Simulation summary

According to AM05, In3BN2P2 in P-4m2 has a calculated band gap E_g of 0.00 eV. According to HSEsol, Cd1 Pb4 S3 Se2 in I4mm has a calculated band gap E_g of 0.59 eV. According to DFT-r2SCAN, Ge3 Rh1 Sr1 in I4mm (P = 7.5 GPa) has a change in cell volume of -6.939 %. At the DFT-r2SCAN level, Na2 O6 Te1 Ti1 in R-3 shows a formation enthalpy of -2.11 eV atom⁻¹. At the rSCAN level, cubic BaFeO3 shows an electronic density of states near the Fermi level (within about 0.4 eV) of 0.165 states/eV per atom, a spin polarization near E_F of 29.67 % and a maximum atom-resolved spin moment of 3.447 Bohr magnetons. According to DFT-r2SCAN, Hf4 N1 in Pm-3m (-0.75% uniaxial strain parallel to [001]) has a volume of 18.2 Å^3/atom. At the DFT-PBEsol level, magnesium metavanadate (MgV2O6) in C2/m ((010)-plane biaxial strain: -2.4%, cell clamped out of plane) (remark: without LO-TO splitting) shows a highest phonon wavenumber at q = 0 (without LO–TO splitting) of 1005 1/cm. Experimentally, unstrained MgV2O6 (monoclinic brannerite-type, C2/m) has a highest zone-centre phonon of 922 cm⁻¹ (powder, 300 K, Raman). According to DFT-HSE06, In3AsS3 in Cm (+4.5% uniaxial strain along [001], other dimensions held) has an average nearest-neighbor distance of 2.483 Å, a shortest bond length from In to its first coordination sphere of 2.401 Å and a distance from indium to the furthest atom in its first coordination sphere of 2.656 Å. At the DFT-r2SCAN level, Pb4 S3 Se2 Sn1 in Imm2 ((100) plane strained biaxially by -3%) shows a lowest optical phonon frequency at Γ (imaginary shown as negative) of -103.3 1/cm. At the HSE12 level, Ca2 Te3 Zn1 in P6_322 shows an electron effective mass m* of 0.06 m_0. At the mBEEF level, Ag3 Bi1 S2 Te2 in C2 shows an electronic density of states near the Fermi level (within about 0.2 eV) of 0.467 states/eV per atom. At the optB88-vdW level, Re1 S3 Se1 V1 in P3m1 (remark: doubtful: it includes the strain energy of another functional's geometry) shows a formation enthalpy of -0.73 eV atom⁻¹. According to DFT-PBEsol, Al1 Cu1 S4 Sn1 in I-4 has a bulk modulus K of 43 GPa. At the HISS+SOC level, Hg2 Pb3 Se3 Te2 in Cm (remark: doubtful: it relaxed to a cell whose proportions differ from the given one's by over 8%) shows a calculated minimum direct energy gap of 0.921 eV. According to PBEsol+D3(BJ), As1 Ga4 Sb3 in I-42m (remark: doubtful: it includes the strain energy of another functional's geometry) has a formation enthalpy of -0.10 eV atom⁻¹. At the DFT-PBEsol level, Li4 S3 Te1 in P1 shows an electron effective mass m* of 0.27 m_0. At the r2SCAN+rVV10 level, MnPbSeTe in Pmn21 (remark: not the ground state) shows a ρ_calc of 6.527 g/cc, an average nearest-neighbor distance of 2.700 Å, a cell parameter a of 4.457 Å, a lattice constant b of 11.21 Å, a c of 4.774 Å and an average distance from the Mn site to its 3 nearest neighbors of 2.550 Å. According to SOGGA11, HfTe in I41md has a lowest optical phonon frequency at Γ (imaginary shown as negative) of 88.20 1/cm. At the optPBE-vdW level, H2 La2 S1 Se1 in P-3m1 shows a volume of 19.2 Å^3/atom. At the DFT-r2SCAN level, Sb1 Sc1 Se3 in P2_1/m shows a hole conductivity effective mass (directional harmonic mean) of 0.413 m_0, a Hill shear modulus of 14.26 GPa, an E_Hill of 35.61 GPa, a polycrystalline Poisson's ratio ν (Hill average) of 0.249 and an aggregate compressional wave velocity V_P of 3.004 km/s. At the DFT-HSE06 level, CuSi2 in Fm-3m shows a calculated band gap E_g of 0.00 eV. At the DFT-HSE06 level, Pt1 Sn1 Ta6 in Pm-3 (remark: doubtful: the average over energy may be far from the value at the Fermi level itself, and can even change the other way) shows an electronic density of states near the Fermi level (within about 0.2 eV) of 1.002 states/eV per atom. According to DD-PBE0+SOC, Cs4AuBr3 in Cmmm has a calculated band gap E_g of 5.19 eV. According to DFT-PBEsol, Sc2SeS in P63/mmc has an electronic density of states near the Fermi level (within about 0.2 eV) of 0.353 states/eV per atom, a Hill shear modulus of 60.33 GPa, an E_Hill of 151.1 GPa, a relative energy vs. the R3m polymorph of -33.22 meV atom⁻¹, a polycrystalline Poisson's ratio ν (Hill average) of 0.253 and an aggregate compressional wave velocity V_P of 6.314 km/s. According to r2SCAN+D3(BJ), Bi1 In2 Sb1 Te6 in Cm (applied [100]–[010] shear of +4.5%) (remark: doubtful: the k-mesh, or the interpolation on it, may be too coarse) has an electronic density of states near the Fermi level (within about 0.2 eV) of 0.075 states/eV per atom. At the r2SCAN+D3(BJ) level, At1 Ba1 H1 O1 in C2/m shows a volume of 28.4 Å^3/atom. At the DFT-HSE06 level, Ba1 Cd1 P2 Sr1 in Cmc2_1 shows a ρ_calc of 4.634 g/cc, an average nearest-neighbor distance of 2.846 Å, a cell parameter a of 4.422 Å, a lattice constant b of 17.20 Å, a c of 7.525 Å and an average distance from the Cd site to its 4 nearest neighbors of 2.713 Å. At the DFT-PBEsol level, ZrPtCoZn in I-4m2 shows an electronic density of states near the Fermi level (within about 0.2 eV) of 0.449 states/eV per atom, a ⟨v_F⟩ of 3.970 10⁵ m/s, a spin polarization near E_F of 32.76 %, a Hill shear modulus of 44.25 GPa, an E_Hill of 122.5 GPa and a C11 of 203.8 GPa. At the DFT-r2SCAN level, cesium lead bromide (CsPbBr3) in I4/mcm shows a calculated band gap E_g of 2.21 eV. According to DFT-PBEsol, Al2 Ba1 Ca1 In2 Te8 in P422 (remark: without LO-TO splitting) has a highest phonon wavenumber at q = 0 (without LO–TO splitting) of 315 1/cm. According to r2SCAN+SOC, Pd2Au2Sn in I4/mmm has a formation enthalpy of -0.26 eV atom⁻¹. At the WC level, ZnSn in C2/m shows a volume of 21.3 Å^3/atom.